Calculated properties

- EuMg₂Bi₂ (space group P3̄m1, no. 164), (0001) biaxial strain, ε = +0.8%: DFT (LDA) magnetic moment 1.40 μB/atom [lab value: unstrained EuMg2Bi2 (trigonal CaAl2Si2-type, P-3m1): saturation moment per atom 1.36 μB (single crystal, 2 K, SQUID magnetometry)]
- Cu₄GaTaO₈ (space group I4̄m2, no. 119): DFT-PBEsol magnetic moment 0.27 μB/atom